Calculated properties

| formula | symmetry | experiment | method | calculated band-gap energy [eV] |
|---|---|---|---|---|
| tetragonal TlLaMo2O8 | No. 82 | - | HSE | 3.34 |
| orthorhombic CsAg2In | No. 59 | - | r²SCAN | 0.00 |
| monoclinic TiTa2C2 | No. 15 | - | r²SCAN | 0.00 |
| Cu6NbO8 | I422 | - | r²SCAN | 0.00 |
| tetragonal RhAg8 | No. 139 | - | r²SCAN | 0.00 |
| cubic KTaO3 | No. 221 | band gap = 3.5 eV (powder, diffuse reflectance) | r²SCAN+rVV10 | 2.63 |
| rhombohedral Ca3Pd2 | No. 148 | - | BEEF-vdW | 0.00 |
| rock-salt SrO | Fm-3m | band gap = 6.0 eV | HSE | 4.79 |